At the r2SCAN level, Nb3PdO8 (space group Cm) shows a mean Pd-site bond distance (CN = 6) of 2.534 Å.

According to HSE06+D3(BJ), ruthenium triiodide (space group P6₃/mcm) (shear strain of +1.5% between the [0001] and [1-100] directions) has a calculated band gap of 0.00 eV.

At the r2SCAN level, intermetallic Sr₂NiCu (space group P6₃/mmc) shows an electronic DOS in a window of about ±0.2 eV centered on the Fermi energy of 0.753 states/eV per atom, a Voigt–Reuss–Hill shear modulus of 10.91 GPa, a Young's modulus E in the Hill approximation of 28.74 GPa, a single-crystal elastic constant C11 of 61.71 GPa, a single-crystal elastic constant C12 of 24.40 GPa and a single-crystal elastic constant C13 of 9.58 GPa.

At the PBEsol level, MnFe11Pt2Pd2 (space group Amm2) (-1.6% biaxial strain in the (100) plane) shows a calculated band gap of 0.00 eV.

According to PBEsol+D3, ordered MgSn₀.₅Si₀.₅N₂ (space group I-42m) has an orientationally averaged effective hole mass (harmonic average) of 1.343 m_e.

According to PBEsol, A15 V3Au (space group Pm-3n) (-1% uniaxial strain along [001]) has a cell volume per atom of 13.8 A^3/atom. In experiments on unstrained V3Au (Pm-3m), the volume is 15.57 Å³/atom (diffraction).

At the optB88-vdW level, chromium gallium carbide MAX phase (remark: doubtful: it includes the strain energy of another functional's geometry) shows a ΔE_f of -0.14 eV atom⁻¹.

At the SevenNet-l3i5 (machine-learned potential) level, IrMn8 (space group I4/mmm) (remark: not the ground state) shows a single-crystal elastic constant C44 of 146.6 GPa, a Hill-averaged Poisson ratio of 0.373, a polycrystalline longitudinal sound velocity of 6.764 km/s, a shear sound speed (polycrystalline) of 3.040 km/s and a Θ_D (elastic) of 450.1 K.

At the PBEsol level, scandium orthoniobate (space group Cmmm) (uniaxial [100] strain of +1.6%) shows a calculated direct gap E_g,dir of 2.175 eV. Experimentally, unstrained ScNbO4 (monoclinic wolframite-type, P2/c) has a band gap of 4.8 eV (powder, UV-vis diffuse reflectance).

At the PBEsol level, Pb5SO8 (space group P21/c) (-2% biaxial strain in the (001) plane) (remark: without LO-TO splitting) shows a highest optical phonon frequency at Γ of 1073 cm⁻¹.

According to HSE06, Fe3PdPtNi7 (space group Pmmm) has a magnetic moment of 1.43 Bohr magnetons per atom.

At the MS2 level, GeSi₅ (space group P2/c) ((001)-plane biaxial strain: +3%) shows a calculated direct gap E_g,dir of 0.532 eV.

According to LDA, intermetallic Hf₄MoGa (space group P4/mcc) has an electronic DOS in a window of about ±0.4 eV centered on the Fermi energy of 0.977 states/eV per atom.

According to r2SCAN, In₂BiSe (indium bismuth selenide) (space group P4/mmm) has a cell volume per atom of 28.0 A^3/atom.

At the HSE06 level, BaAl4O7 (space group C2/c) shows a cell volume per atom of 13.8 A^3/atom.

According to r2SCAN, ZrMnGe (zirconium manganese germanide) (space group I4/mmm) has a ρ_calc of 6.892 g/cm3, a mean distance to the closest neighbouring atom of 2.700 Å, a cell length a of 3.851 Å, a unit-cell parameter c of 14.22 Å and a mean Mn-site bond distance (CN = 8) of 2.687 Å.

According to r2SCAN, Ru2HfGe2 (space group I4/mmm) has an electronic DOS in a window of about ±0.2 eV centered on the Fermi energy of 0.312 states/eV per atom.

At the SevenNet-l3i5 (machine-learned potential) level, Cd2CoSn (space group P63/mmc) shows a Voigt–Reuss–Hill shear modulus of 15.38 GPa, a Young's modulus E in the Hill approximation of 43.25 GPa, a single-crystal elastic constant C11 of 118.0 GPa, a single-crystal elastic constant C12 of 96.58 GPa, a single-crystal elastic constant C13 of 49.05 GPa and a single-crystal elastic constant C33 of 91.29 GPa.

According to RPA@r²SCAN, NaLi₂WO₄ (sodium lithium tungsten oxide) (space group I-42m) has a ΔE_f of -2.05 eV atom⁻¹.

According to PET-OMat-S (machine-learned potential), ScAgSnS₄ (scandium silver tin sulfide) (space group Imma) has a cell volume per atom of 22.7 A^3/atom.

At the rSCAN level, MgIn₂Se₂Te₂ (space group C2) shows an electron effective mass m* of 0.18 m_e.

At the PET-OMat-S (machine-learned potential) level, MnFe₃N₄ (manganese iron nitride) (space group P-43m) shows a cell volume per atom of 9.5 A^3/atom.

At the PBEsol+SOC level, intermetallic Ca₂Zn₇Al (space group P-4m2) shows an electronic DOS in a window of about ±0.2 eV centered on the Fermi energy of 0.457 states/eV per atom.

At the optB88-vdW level, Na₂NiS₂ (sodium nickel sulfide) (space group Ibam) (remark: not the ground state) shows a magnetic moment of 0.24 Bohr magnetons per atom.